DFT (PBEsol) predicts that Pb₃CdSe₄ in P4/mmm, tetragonal (uniaxial strain ∥ [110]: -4.5%, transverse dimensions constant) has a DOS near EF (about ±0.2 eV) of 0.060 states/eV per atom, a strain energy per atom of 27.53 meV per atom and a longitudinal stress in uniaxial tension (+) or compression (−) of -7.805 GPa.
As measured, YbSe (Fm-3m) has a volume of 22.67 Å³/atom (diffraction). DFT (PBEsol) gives YbSe in Pm3̄m, cubic a mean atomic volume of 22.2 Å³ per atom.
HSE06+D3(BJ) gives C₈H₇BrO₂ in P1̄, triclinic (under 6 GPa) a calculated lowest direct band-gap energy E_dir of 2.998 eV.
HISS gives MgTaAu₆ in P4/mmm, tetragonal (remark: without LO-TO splitting) a highest optical phonon frequency at Γ of 213 1/cm.
SCAN gives Hf₂GeSiO₈ in I4̄, tetragonal (biaxially strained by +1.5% in the (001) plane) a me* of 1.43 mₑ.
DFT (PBEsol) gives Rb3PoF in Pm-3m a ΔHf of -1.63 eV atom⁻¹.
DFT (PBEsol) predicts that In₂SnS₅ in P1, triclinic has a calculated bandgap energy of 1.32 eV.
r2SCAN+rVV10 gives TaPdTe₄ in Cm, monoclinic (biaxially strained by +0.5% in the (100) plane) a calculated bandgap energy of 0.00 eV.